DFT results

compound	symmetry	case	theory	remark	magnetic moment per atom [μB/atom]	lab value
WNi$_4$	R$\bar{3}$m	in the WPd$_4$ lattice	HISS	-	0.76	-
Zr$_2$MnB$_4$	Immm	-	HSE06	-	0.49	-
Ba2CoO3	Immm	-	r²SCAN	-	0.24	-
FeMn$_4$	I4/m	pressure: 8 GPa	optB86b-vdW	-	0.00	-
Ag2CdVTe4	I-42m	-	N12	-	0.12	-
Mn$_3$Si	Pm$\bar{3}$n	-	AM05	-	0.40	-
PbSc$_2$RuO$_6$	R3	biaxial ε$_∥$ = -1%, (0001) plane	LDA	-	0.20	-
MnGa12	Im-3	-	HSE06	-	0.27	-
cubic perovskite SrFeO$_3$	-	-	MS-PBEl	-	0.74	saturation moment per atom = 0.7 μB (in a saturating field, 4 K, pulsed-field magnetization along [111])
LaMnNbO6	P312	-	r2SCAN+rVV10	-	0.33	-
Ba₂IrZnO₆	Fm3̄m, #225	-	LDA	not the ground state	0.19	-
B2 TiCo	Pm$\bar{3}$m	biaxial ε$_∥$ = +3%, (110) plane	HSE06	doubtful	0.47	-
Ta₂WVS₈	Pmm2, #25	-	r2SCAN+D3(BJ)	-	0.16	-
Co$_3$Ni	Pm$\bar{3}$m	pressure: 1.5 GPa	r²SCAN	-	1.56	-
Fe$_3$Ni$_3$Sb$_2$As	P$\bar{6}$	-	GGA-PBEsol	not the ground state	0.74	-
Pr$_2$AlNiO$_6$	R$\bar{3}$	-	r²SCAN	-	0.50	-
Ba$_2$Er$_2$O$_5$	C2/m	biaxial ε$_∥$ = +1.5%, (010) plane	r²SCAN	-	0.67	-
Co$_3$Ag$_2$Ni$_3$	P3m1	-	LDA	-	0.82	-
Fe$_6$ZnGe	P4/mmm	biaxial ε$_∥$ = +1.6%, (001) plane	LDA	-	1.69	-
FeMn$_4$Ni$_4$	I4/mmm	-	BLYP	not the ground state; doubtful	0.02	-
MoCo$_5$RhGa	Pmmm	-	r²SCAN	doubtful	0.69	-
Mg2VO3	C2/m	-	HSE06	-	0.00	-
rutile VO2	P42/mnm	+2% uniaxial strain along [110], other dimensions held	HSE06	-	0.33	-
Ta$_3$TiV$_2$Cu$_2$	Pmm2	-	BEEF-vdW	-	0.13	-